Simulation summary

According to DFT-r2SCAN, MgAg2SnS4 in P-42m, #111 has an energy of formation of -0.67 eV/atom.

According to rVV10, SiGeS2Se2 in P21 has an energy of formation of -0.43 eV/atom.

According to DFT-r2SCAN, SrCdBiF in P4/nmm, #129 (-2% [110] uniaxial strain) has a volume of 24.5 Å³/atom.

At the DFT-r2SCAN level, In2B3P4As in R3m, #160 (remark: without LO-TO splitting) shows a top optical phonon of 770 cm-1.

At the DFT-r2SCAN level, Sr2CuO4 in I4/mmm (at 16 GPa) shows a lattice constant a of 3.714 Å, a lattice constant c of 11.87 Å, a density of 6.140 g/cm³, a mean distance to the nearest neighbour of 2.007 Å, a shortest distance from O to its first shell of neighbours of 1.857 Å and a longest distance from O to its first shell of neighbours of 1.878 Å. When Sr2CuO4 (I4/mmm) at ambient pressure is measured, a = 3.795, c = 12.507 Å (oxygen content 4-δ).

At the DFT-r2SCAN level, Y2S in P4/nmm, #129 shows a resistivity from phonons at 300 K (in the basal plane) of 55.52 μΩ cm, a resistivity from phonons at 300 K (along c) of 62.25 μΩ cm, an electron-phonon coupling constant λ of 0.328 and an electrons' mean free path at 300 K of 5.067 nm.

According to DFT-HSE06, Rb2Sb2STe2Se in P1 has a computed smallest direct gap of 1.966 eV.

At the MS1 level, SrCaMgAsSb in Cmc2_1, #36 shows a volume of 30.1 Å³/atom.

According to AM05, Na3Ba2CaP2Sb in Amm2, #38 has a hole mass (harmonic mean over directions) of 0.388 m_e and an energy of mixing from Na3Ba3P2Sb and Na3Ca3P2Sb in the P-62m structure of 7.230 meV/atom.

According to DFT (LDA), BaAs2B2O7 in R32, #155 (remark: doubtful: it includes the strain energy of another functional's geometry) has an energy of formation of -2.47 eV/atom.

According to PET-OMAD-S (machine-learned potential), Al4PAs2Sb in Pmm2 has an elastic Debye temperature of 357.4 K.

According to r²SCAN+rVV10, PtPbPO6 in P312, #149 (in the PtPbAsO6 lattice) has a density of states within about 0.2 eV of the Fermi level of 0.599 states/eV per atom.

At the DFT-HSE06 level, Ruddlesden-Popper Sr2TiO4 in I4/mmm, #139 (+0.5% (110) biaxial strain) shows a volume of 13.6 Å³/atom. When unstrained Sr2TiO4 (I4/mmm) is measured, the volume is 13.58 Å³/atom (diffraction).

At the BLYP+D3(BJ) level, ordered Zn0.5Cd0.5S0.5Se0.5 in Cm, #8 (-0.5% (001) biaxial strain) shows a volume of 24.1 Å³/atom.

At the DFT-PBEsol level, MnIr3 in P4/mmm, #123 (remark: not the ground state) shows a volume of 13.4 Å³/atom.

At the AM05 level, Sr2F2ClBr in P4mm, #99 shows a mean electron mass of 0.43 m_e.